Calculated properties

Q: What does PBEsol give for Ba3RhNbO7 (I4mm)?
A: The volume is 14.7 A^3/atom.

Q: What does PBE give for MoPt (#221)?
A: The volume is 16.0 A^3/atom.

Task: estimate the rev-vdW-DF2 result for Ga4Se3S (#156).
Answer: volume 24.1 A^3/atom

Task: estimate the rev-vdW-DF2 result for TiW2NbSi4 (#25) (+2% strain applied along the [010] axis).
Answer: volume 15.2 A^3/atom

Q: What does GFN1-xTB (tight binding) give for InAl3PAs3 (#160)?
A: The volume is 22.6 A^3/atom.

Q: What does PBE+U give for Ba2CrSn2O8 (#100)?
A: The volume is 18.5 A^3/atom.

Q: What does PET-OMAD-S (machine-learned potential) give for In2AlSb3 (#156)?
A: The volume is 32.7 A^3/atom.

Task: estimate the PET-MAD-S 1.6 (machine-learned potential) result for Zn7S4Se3 (#160) (R3m ordering, 43% unlike pairs).
Answer: volume 20.9 A^3/atom

Q: What does PBE give for HfZr3O8 (Pmm2)?
A: The volume is 11.5 A^3/atom.

Task: estimate the MACE-MPA-0 (machine-learned potential) result for PdCo (C2/m).
Answer: volume 13.4 A^3/atom

Task: estimate the r2SCAN result for double perovskite barium iron molybdenum oxide (#225).
Answer: volume 13.1 A^3/atom
Experimentally, it has a volume of 13.13 Å³/atom (diffraction).

Task: estimate the PBE result for YGa3N4 (#6).
Answer: volume 13.3 A^3/atom

Q: What does AM05 give for CdHgSTe (#156) (-1.2% strain applied along the [0001] axis)?
A: The volume is 29.3 A^3/atom.

Q: What does MACE-MPA-0 (machine-learned potential) give for Fe2PtNi2 (#8) ((001) biaxial strain, ε = -1.5%)?
A: The volume is 12.4 A^3/atom.

Q: What does PBEsol give for Hf3Zr2O4N (#160)?
A: The volume is 11.6 A^3/atom.

Task: estimate the TPSS result for In2AlAsSb2 (#22) ((001) biaxial strain, ε = -3%).
Answer: volume 23.8 A^3/atom